Calculated properties

HSE06 predicts that AgBiP2S6 (P-1) (remark: it relaxed far from the starting structure) has a cell parameter along the b axis of 7.658 Å, a cell parameter along the c axis of 10.004 Å, an interaxial angle alpha of 96.68 deg, a beta of 88.97 deg and a lattice angle γ of 97.45 deg. As measured, it has a = 6.383, b = 7.144, c = 9.537 Å (single crystal, 298 K, single-crystal X-ray diffraction, on the paper's own axes).
r²SCAN predicts that KGaSnSe4 (#23) has a cell parameter along the b axis of 8.315 Å and a cell parameter along the c axis of 8.296 Å.
r²SCAN gives monoclinic copper germanium sulfide a cell parameter along the b axis of 11.213 Å, a cell parameter along the c axis of 6.442 Å and a beta of 108.99 deg. In experiments on it, a = 6.449, b = 11.319, c = 6.428 Å (on the paper's own axes).
GGA-PBEsol gives ottemannite Sn2S3 (Pnma) a cell parameter along the b axis of 3.768 Å and a cell parameter along the c axis of 13.823 Å. In the lab, it shows a = 8.864, b = 3.747, c = 14.02 Å (diffraction, on the paper's own axes).
GGA-PBEsol predicts that inverse spinel iron orthotitanate (#74) has a cell parameter along the b axis of 5.964 Å and a cell parameter along the c axis of 8.424 Å.
GGA-PBEsol predicts that brannerite-type MgV2O6 (C2/m) has a cell parameter along the b axis of 3.462 Å, a cell parameter along the c axis of 6.702 Å and a beta of 113.00 deg. As measured, it has a = 9.296, b = 3.5, c = 6.741 Å (monoclinic brannerite-type, powder XRD, on the paper's own axes).
GGA-PBE gives Ba3Ho2P4S16 (Pbcn) a cell parameter along the b axis of 10.419 Å and a cell parameter along the c axis of 12.757 Å. In experiments on it, a = 19.088, b = 10.248, c = 12.565 Å (293 K, diffraction, on the paper's own axes).
GGA-PBEsol predicts that orthorhombic perovskite silver niobate (#57) has a cell parameter along the b axis of 5.605 Å and a cell parameter along the c axis of 15.513 Å. In the lab, it shows a = 5.546, b = 5.603, c = 15.636 Å (292 K, diffraction, on the paper's own axes).